* GaAl₃O₆ (R3), shear strain of +6.75% between the [1-100] and [11-20] directions: r²SCAN theoretical minimum vertical band gap 5.203 eV [experiment: GaAl3O6 (alloy, R-3c): band gap 7.88 eV (film, XPS energy-loss onset)]
* Ge₅Si₇ (P3m1), uniaxial [1-100] strain of -1%: PET-OMAD-S (machine-learned potential) V/N 20.9 A^3/atom
* GeO, sheet: HSE06@PBE theoretical band-gap energy 3.67 eV
* AgAuTe (Cmcm), -1.5% uniaxial strain along [001]: PBEsol strain energy 0.465 meV/atom, σ_uniaxial (tensile > 0) -0.362 GPa